DFT-PBEsol run on In2GaSb3(010) slab [Imm2], 13.5 Å thin film finished: calculated band gap = 0.26 eV
DFT-PBEsol run on AuInSn [Amm2] finished: calculated band gap = 0.00 eV
DFT-PBE run on yttrium niobate [P2/c] finished: calculated band gap = 3.41 eV; vs experiment: YNbO4 (C2/c): optical gap 4.3 eV (luminescence excitation spectrum)
DFT-PBEsol run on fcc copper(110) slab, 11.3 Å thin film finished: calculated band gap = 0.00 eV; vs experiment: bulk Cu (Fm-3m): band gap 0 eV (a metal, no gap)